First-principles data

According to r2SCAN-L, CsBiGeS4 [P21/c] has a lattice parameter along the a axis of 6.629 Å, a unit-cell edge length b of 6.943 Å, a c-axis lattice parameter of 19.217 Å and a crystallographic angle β of 111.86 deg. At the hybrid DFT (HSE06) level, cubic NaBa4Sb3O12 [No. 229] shows a calculated VBM–CBM gap of 3.7 eV. Measurements on Co2MnSn (Fm-3m) find a volume of 13.57 Å³/atom (diffraction). At the BLYP level, full-Heusler Co2MnSn shows an average volume per atom of 14 Å^3/atom. In experiments on Cs2ZnGe3Te8 (P212121), the volume is 35.86 Å³/atom (293 K, diffraction). According to r2SCAN+D3, orthorhombic Cs2ZnGe3Te8 [No. 19] has an average volume per atom of 36 Å^3/atom.